compound & symmetry & case & method & remark & result & experiment \\
\hline
berlinite AlPO4 & P3121 & - & MACE-MPA-0+D3(BJ) (machine-learned potential) & - & volume 13.0 Å³ per atom & volume = 12.86 Å³/atom (diffraction) \\
monoclinic ordered Ga$_{0.25}$Al$_{0.75}$As & Pm, No. 6 & sheared by +0.75% between the [001] and [100] axes & DFT-PBE & - & mean distance to the nearest neighbour 2.479 Å; shortest distance from As to its first shell of neighbours 2.477 Å; longest distance from As to its first shell of neighbours 2.498 Å & - \\
orthorhombic Ta$_{2}$O$_{5}$ & Cmmm, No. 65 & - & WC & - & calculated band gap 1.99 eV & Ta2O5 (phase not stated): band gap = 4.0 eV (n-type) \\
TiSiC2 & P63mc & - & DFT-HSE06 & - & calculated smallest direct gap 1.648 eV & - \\
Rb3Cl2Br & P-3m1 & - & optB88-vdW & - & lowest optical phonon at the zone centre (negative if imaginary) 71.96 cm⁻¹ & - \\
GaAlN2 & P3m1 & P3m1 order with 12% unlike pairs & PET-MAD-S 1.6 (machine-learned potential) & - & energy relative to the P3m1 order with 25% unlike pairs 0.282 meV/atom & - \\
monoclinic NbZrHf$_{2}$N$_{4}$ & P2/m, No. 10 & +1.2% (001) biaxial strain & DFT-PBE & - & calculated band gap 0.00 eV & - \\
CoZnAl & F-43m & - & DFT-PBEsol & - & density 5.807 g/cm³; mean distance to the nearest neighbour 2.413 Å; lattice constant a 5.573 Å; mean distance from the Co site to its 8 nearest neighbours 2.413 Å & - \\
cubic Cs$_{2}$SeBr$_{6}$ & Fm$\bar{3}$m, No. 225 & +2.4% strain along [111], no Poisson relaxation & DFT-PBEsol & - & calculated smallest direct gap 2.046 eV & - \\
monoclinic SnCd$_{2}$SiN$_{4}$ & Pc, No. 7 & - & DFT-PBE & - & lattice constant a 5.572 Å; lattice constant b 7.054 Å; lattice constant c 5.718 Å; density 6.319 g/cm³; mean distance to the nearest neighbour 1.964 Å; β of the conventional cell 90.02 ° & - \\
tetragonal NbTaO$_{5}$ & I4mm, No. 107 & pressure: 6 GPa & PET-OMAD-S (machine-learned potential) & - & volume 18.1 Å³ per atom & - \\
monoclinic SnGeSi$_{4}$O$_{12}$ & C2, No. 5 & -2% (001) biaxial strain & HSE06@PBE & - & calculated band gap 5.53 eV & - \\
GeSe & - & nanosheet, ε$_{biax}$ = -3% in plane & DFT-PBEsol & - & lowest optical phonon at the zone centre (negative if imaginary) 69.31 cm⁻¹ & - \\
cubic Pd$_{3}$Ta & Pm$\bar{3}$m, No. 221 & - & rev-vdW-DF2 & - & volume 15.4 Å³ per atom & Pd3Ta (I4/mmm): volume = 15.01 Å³/atom (diffraction) \\
hexagonal Cr$_{3}$C$_{2}$N & P$\bar{6}$2m, No. 189 & - & LDA (VWN) & doubtful & density of states within about 0.2 eV of the Fermi level 0.402 states/eV per atom & - \\
Sn3Sb2Te6 & C2/m & - & DFT-PBEsol & - & lattice constant a 13.72 Å; lattice constant b 6.172 Å; lattice constant c 8.628 Å; density 6.513 g/cm³; mean distance to the nearest neighbour 3.042 Å; β of the conventional cell 107.6 ° & - \\
rutile NbO$_{2}$ & P4$_{2}$/mnm, No. 136 & - & DFT (LDA) & - & volume 11.4 Å³ per atom & NbO2 (I41/a): volume = 11.71 Å³/atom (diffraction) \\
trigonal Zn$_{4}$SSe$_{2}$Te & P3m1, No. 156 & +1.6% (0001) biaxial strain & revPBE & - & mean electron mass 0.12 electron masses & - \\
Li4ZrTiSi2O10 & P4mm & +2.4% biaxial strain in the (001) plane, other dimensions held & RPBE & - & mean electron mass 2.29 electron masses & - \\
monoclinic TiZr$_{6}$GeO$_{16}$ & C2, No. 5 & -1.2% (001) biaxial strain & DFT-r2SCAN & - & volume 11.0 Å³ per atom & - \\
hexagonal Al$_{3}$Zr$_{4}$ & P6/mmm, No. 191 & +1.2% (0001) biaxial strain & EAM (force field) & doubtful: it relaxed to a cell whose proportions differ from the given one's by over 8% & volume 20.8 Å³ per atom & - \\
tetragonal Sn$_{2}$In$_{2}$Ag & I4/mmm, No. 139 & +2% uniaxial deformation along [110] & DFT-PBEsol & - & density of states within about 0.2 eV of the Fermi level 0.432 states/eV per atom; uniaxial stress, positive in tension 0.786 GPa & - \\
BaFeO3 & Pm-3m & spins alternating (001) planes & DFT-PBEsol & - & lattice constant a 3.889 Å; density 6.809 g/cm³; mean distance to the nearest neighbour 2.100 Å & BaFeO3 (cubic perovskite, Pm-3m): a = 3.97 Å (powder); BaFeO3 (perovskite type): density = 6.303 g/cm³ (X-ray cell volume) \\
tetragonal MoSiC$_{2}$ & P$\bar{4}$m2, No. 115 & - & DFT-PBEsol & - & density of states within about 0.2 eV of the Fermi level 0.685 states/eV per atom; mean Fermi velocity 3.811 10⁵ m/s & - \\